First-principles data

| Crystal | Symmetry | lab value | Functional | Remark | Result |
|---|---|---|---|---|---|
| Hg₂Cd₄Se₂TeS₃ | C2 | - | Stillinger-Weber (force field) | - | G_VRH 27.98 GPa; Young's modulus E in the Hill approximation 71.88 GPa; maximum zone-centre vibrational frequency of the computational cell 356.3 cm^-1; E_mix (ref. Cd₂HgSeTe₂ and Cd₂HgSeS₂, both Imm2) 17.82 meV per atom; νH 0.285; polycrystalline longitudinal sound velocity 3.857 km s⁻¹ |
| In₄LiF₅ | I4/m | - | SevenNet-0+D3(BJ) (machine-learned potential) | - | G_VRH 9.10 GPa; Young's modulus E in the Hill approximation 25.41 GPa; C11 55.93 GPa; C12 25.79 GPa; C13 35.70 GPa; C33 69.27 GPa |
| CuNbB | P-62m | - | MACE-MPA-0 (machine-learned potential) | - | G_VRH 91.03 GPa; Young's modulus E in the Hill approximation 239.2 GPa; C11 294.8 GPa; C12 146.6 GPa; C13 185.9 GPa; C33 310.7 GPa |
| GaZn₂Y | Amm2 | - | PET-OMat-S (machine-learned potential) | - | G_VRH 45.40 GPa; Young's modulus E in the Hill approximation 112.7 GPa; νH 0.241; polycrystalline longitudinal sound velocity 4.545 km s⁻¹; aggregate shear-wave velocity VS 2.655 km s⁻¹; Debye temperature from elastic wave velocities 330.6 K |
| FeSi | R-3m | FeSi (P213): shear modulus 116.5 GPa (ultrasonic interferometry with synchrotron X-rays), Young's modulus 312 GPa (polycrystal, 273 K, flexural resonance) | PET-OMAD-S (machine-learned potential) | - | G_VRH 125.2 GPa; Young's modulus E in the Hill approximation 319.9 GPa; C11 383.3 GPa; C12 168.4 GPa; C44 138.6 GPa; νH 0.278 |
| ScYO4 | Cm | - | PET-OMat-S+D3(BJ) (machine-learned potential) | - | G_VRH 72.67 GPa; Young's modulus E in the Hill approximation 189.8 GPa; νH 0.306; polycrystalline longitudinal sound velocity 7.463 km s⁻¹; aggregate shear-wave velocity VS 3.947 km s⁻¹; Debye temperature from elastic wave velocities 578.0 K |
| Mg₄Te₃S | P-43m | - | PBEsol | - | G_VRH 12.78 GPa; Young's modulus E in the Hill approximation 34.72 GPa; maximum zone-centre vibrational frequency of the computational cell 297.4 cm^-1; E_mix (ref. MgTe and MgS, both F-43m) 30.09 meV per atom; νH 0.358; polycrystalline longitudinal sound velocity 4.061 km s⁻¹ |
| PdTiZr | P4/nmm | - | MACE-MPA-0 (machine-learned potential) | - | G_VRH 35.23 GPa; Young's modulus E in the Hill approximation 96.47 GPa; C11 163.1 GPa; C12 86.10 GPa; C13 113.6 GPa; C33 159.3 GPa |
| PdMn₂Cr | Fm-3m | - | MACE-MPA-0 (machine-learned potential) | doubtful: the cell is unstable against strain in DFT | G_VRH 52.05 GPa; Young's modulus E in the Hill approximation 138.4 GPa; C11 165.1 GPa; C12 119.7 GPa; C44 89.80 GPa; νH 0.329 |
| ZnHg₃Se₄ | I-42m | - | Stillinger-Weber (force field) | - | G_VRH 20.86 GPa; Young's modulus E in the Hill approximation 55.57 GPa; C11 76.48 GPa; C12 44.19 GPa; C13 44.54 GPa; C33 76.44 GPa |
| Li₄OI₂ | I4/mmm | - | SevenNet-0 (machine-learned potential) | - | G_VRH 7.40 GPa; Young's modulus E in the Hill approximation 17.29 GPa; C11 48.32 GPa; C12 12.96 GPa; C13 3.35 GPa; C33 2.06 GPa |
| CoTaSi | Cmcm | - | MACE-MPA-0 (machine-learned potential) | - | G_VRH 118.2 GPa; Young's modulus E in the Hill approximation 301.4 GPa; νH 0.275; polycrystalline longitudinal sound velocity 5.847 km s⁻¹; aggregate shear-wave velocity VS 3.256 km s⁻¹; Debye temperature from elastic wave velocities 455.5 K |
| Mg2AlGa3O8 | R-3m | - | MACE-MPA-0+D3(BJ) (machine-learned potential) | - | G_VRH 77.99 GPa; Young's modulus E in the Hill approximation 203.4 GPa; maximum zone-centre vibrational frequency of the computational cell 692.4 cm^-1; E_mix (ref. MgAl₂O₄ and MgGa₂O₄, both Fd-3m) 6.617 meV per atom; νH 0.304; polycrystalline longitudinal sound velocity 7.625 km s⁻¹ |
| NiV₂ | Fmmm | - | PET-OMat-S (machine-learned potential) | - | G_VRH 60.12 GPa; Young's modulus E in the Hill approximation 163.0 GPa; νH 0.356; polycrystalline longitudinal sound velocity 6.115 km s⁻¹; aggregate shear-wave velocity VS 2.893 km s⁻¹; Debye temperature from elastic wave velocities 419.0 K |
| Cd₄MgO₅ | I4/m | - | SevenNet-0 (machine-learned potential) | - | G_VRH 46.83 GPa; Young's modulus E in the Hill approximation 126.0 GPa; C11 186.5 GPa; C12 107.1 GPa; C13 111.4 GPa; C33 193.1 GPa |
| NbWSnP | Imm2 | - | PET-OMat-S (machine-learned potential) | - | G_VRH 62.98 GPa; Young's modulus E in the Hill approximation 166.6 GPa; νH 0.322; polycrystalline longitudinal sound velocity 4.970 km s⁻¹; aggregate shear-wave velocity VS 2.545 km s⁻¹; Debye temperature from elastic wave velocities 322.6 K |